First-principles data

We ran DFT (PBE) on Nb2Ru5SnB2 (P4/mbm) and found that its E<sub>form</sub> is -0.41 eV per atom.
We ran r2SCAN+rVV10 on Rb<sub>3</sub>AsTe<sub>4</sub> (#217) and found that its first-step O<sub>2</sub> uptake by mass is 0.8 %.
When NbTa<sub>5</sub>S<sub>4</sub> (#39) is calculated with r2SCAN+rVV10, the mean atomic volume is 18.2 Å³ per atom.
When Cd2Mn5Fe2S10 (P1) is calculated with r2SCAN+rVV10, the highest magnetic moment on any atom is 4.10 μ_B, the J<sub>s</sub> is 0.00 T and the FM stabilisation energy against the most favourable competing order is -296 meV per magnetic atom.
We ran r2SCAN+U on RhFeO<sub>3</sub> (#160) and found that its computed minimum direct energy gap is 1.15 eV.
We ran r2SCAN meta-GGA on PdGeTeO<sub>6</sub> (#149) and found that its highest magnetic moment on any atom is 1.36 μ_B, its J<sub>s</sub> is 0.00 T and its FM stabilisation energy against the most favourable competing order is -41.9 meV per magnetic atom.
When Ge$_{2}$HoPt$_{2}$ (P4/nmm, no. 129) is calculated with DFT (PBE), the mean atomic volume is 18.6 Å³ per atom.
When Mo<sub>2</sub>VC<sub>2</sub> (#62) is calculated with r2SCAN meta-GGA, the shear modulus is 156 GPa and the tensile modulus is 395 GPa.
We ran PBEsol with the coupling to phonons on RhBaSi (#129) and found that its electronic heat capacity coefficient γ<sub>el</sub> is 7.45 mJ/(mol K²).
When YCsO<sub>2</sub> (#194) is calculated with r2SCAN+rVV10, the E<sub>form</sub> is -2.97 eV per atom.
We ran HSE06 hybrid DFT on CeMgF6 (Fm-3m) and found that its computed minimum direct energy gap is 5.29 eV.
We ran r2SCAN+U on VBa<sub>3</sub>O<sub>5</sub> (#140) and found that its D<sub>calc</sub> is 5.74 g/cm^3 and its energy relative to competing phases is -12 meV per atom.
We ran r2SCAN meta-GGA on Cr<sub>2</sub>B (#140) and found that its mean atomic volume is 9.2 Å³ per atom. As measured, it has a volume of 9.67 Å³/atom (diffraction).
We ran DFT (PBE) on Mg<sub>3</sub>Ca (#221) (non-spin-polarized) and found that its B<sub>0</sub> is 29 GPa.
When RbLu2AsS2 (P-3m1) is calculated with r2SCAN meta-GGA, the D<sub>calc</sub> is 6.32 g/cm^3, the energy relative to competing phases is 7 meV per atom and the E<sub>coh</sub> per atom is 4.99 eV per atom.
We ran DFT (PBE) on TaOsSn (F-43m) and found that its D<sub>calc</sub> is 13.30 g/cm^3, its energy relative to competing phases is 184 meV per atom, its E<sub>coh</sub> per atom is 6.57 eV per atom and its N(E<sub>F</sub>) is 1.49 per eV per atom.
When Sn<sub>2</sub>Nb<sub>3</sub>Ti<sub>3</sub> (#20) is calculated with DFT (PBE), the D<sub>calc</sub> is 7.44 g/cm^3, the energy relative to competing phases is -2 meV per atom, the E<sub>coh</sub> per atom is 5.63 eV per atom and the N(E<sub>F</sub>) is 1.46 per eV per atom.
When CrSeO<sub>4</sub> (#6) is calculated with r2SCAN meta-GGA, the D<sub>calc</sub> is 4.40 g/cm^3, the energy relative to competing phases is 233 meV per atom and the E<sub>coh</sub> per atom is 4.12 eV per atom.
We ran DFT (PBE) on Rh<sub>3</sub>EuB<sub>2</sub> (#191) and found that its E<sub>form</sub> is -0.62 eV per atom.
We ran r2SCAN+rVV10 on CsMn(CN)3 (I4/mmm) and found that its D<sub>calc</sub> is 3.32 g/cm^3, its energy relative to competing phases is 104 meV per atom and its E<sub>coh</sub> per atom is 5.48 eV per atom.
We ran r2SCAN+rVV10 on PtLi<sub>8</sub>O<sub>6</sub> (#148) and found that its E<sub>form</sub> is -1.82 eV per atom.
We ran r2SCAN meta-GGA on AcBiBa<sub>2</sub>O<sub>6</sub> (#12) and found that its mean atomic volume is 17.7 Å³ per atom.
When NaKAs<sub>2</sub>Te<sub>2</sub>O<sub>12</sub> (#3) is calculated with r2SCAN+rVV10, the B<sub>0</sub> is 71 GPa.
When Ga<sub>4</sub>SeS<sub>5</sub> (#25) is calculated with r2SCAN+rVV10, the E<sub>form</sub> is -0.79 eV per atom.